crystal  space group  case  lab value  theory  result
rock-salt VO  Fm-3m  -  -  AM05  local spin moment on V 1.44 μB
VMoO5 (vanadyl molybdate)  P4/n, tetragonal  at the r2SCAN+U+rVV10 geometry  ordered moment 0.41 μB (for V, 2 K, neutron powder diffraction)  r2SCAN with its own U and V  local spin moment on V 0.75 μB
CdI2-type vanadium(II) chloride  P-3m1, trigonal  -  -  r2SCANh  local spin moment on V 2.48 μB
calcite-type vanadium borate  -  -  -  vdW-DF-cx  local spin moment on V 1.57 μB
NaO6Si2V pyroxene  -  -  -  MS2  local spin moment on V 1.50 μB
A15 vanadium-gallium  -  -  -  optB88-vdW  local spin moment on V 0.00 μB
C15 V2Zr  Fd-3m, cubic  -  -  MS2  local spin moment on V 0.55 μB
orthorhombic IrV  -  -  -  OFR2  local spin moment on V 0.00 μB
1T-vanadium diselenide  P-3m1, trigonal  -  -  HSEsol  local spin moment on V 1.27 μB
D022 vanadium trialuminide  -  -  -  LDA  local spin moment on V 0.00 μB
KV4O10  Cmcm  -  -  PBE+D3  local spin moment on V 0.18 μB
O3-LiO2V  -  -  -  vdW-DF-cx  local spin moment on V 1.10 μB
D022 Ni3V  -  -  -  revTPSS  local spin moment on V 0.00 μB; local spin moment on Ni 0.00 μB
corundum-type vanadium sesquioxide  -  -  ordered moment 1.2 μB (for V)  HSEsol  local spin moment on V 1.44 μB
cubic trivanadium silicide  -  -  -  LDA  local spin moment on V 0.00 μB
A15 GeV3  Pm-3n, cubic  -  -  HSE06+D3  local spin moment on V 1.27 μB
V6O13 (hexavanadium tridecaoxide)  C2/m, monoclinic  -  -  r2SCAN0  local spin moment on V 0.88 μB; local spin moment on O 0.30 μB
A15 SnV3  Pm-3n, cubic  -  -  PBE0  local spin moment on V 1.99 μB
C15 HfV2  Fd-3m, cubic  -  -  BEEF-vdW  local spin moment on V 0.00 μB
hexagonal vanadium disilicide  -  -  -  BEEF-vdW  local spin moment on V 0.00 μB
NaO4V2  C2/c, monoclinic  -  -  SCAN  local spin moment on V 1.14 μB
lacunar spinel AlS8V4  F-43m, cubic  -  -  r2SCAN0  local spin moment on V 1.73 μB
Magnéli phase O9V5  -  -  -  PBE0  local spin moment on V 1.53 μB
AsCV2  P6_3/mmc, hexagonal  -  -  rVV10  local spin moment on V 0.00 μB